With r2SCAN, we obtain for BaSrTi₂O₆ (I4mm) a theoretical bandgap of 2.23 eV. In experiments on Ba0.5Sr0.5TiO3 (alloy, Pm-3m), the optical gap is 3.05 eV (film, spin-coated at 5500 rpm on Si(100), annealed 850 C, reflectance Tauc plot).

With HSE06@PBE, we obtain for Y₂OTe₂ (112̄0) (P6̄m2) (6.0 Å slab) a theoretical bandgap of 1.65 eV.

With RPBE, we obtain for TiAlGa₂O₆ (R3) (remark: doubtful: it includes the strain energy of another functional's geometry) a formation energy from the elements of -2.10 eV atom⁻¹.

Calculations on HfSc3N4 (Pm-3m) with PBEsol yield a formation energy from the elements of -2.10 eV atom⁻¹.

Calculations on the point defect Geᵢ× in beta-Ge₃N₄ (calculated in a cell of 28 atoms) with RPBE (remark: doubtful) yield a net spin magnetization integrated over the cell of 0.389 μ_B and a max. atomic spin moment ms of 0.077 μ_B.

Calculations on a sheet of Sn2TeSe with HSE06@PBE yield a theoretical bandgap of 0.63 eV.

Calculations on the point defect v_Zr× (site 3 of 3) in Zr₃CN₂ (P3̄m1) (calculated in a cell of 36 atoms) with PBEsol yield an electronic density of states near the Fermi level (within about 0.4 eV) of 0.245 states/eV per atom.

Calculations on AlAs with PBEsol+D3 yield a volume of 23.0 Å³/atom. When it is measured, the volume is 22.67 Å³/atom (diffraction).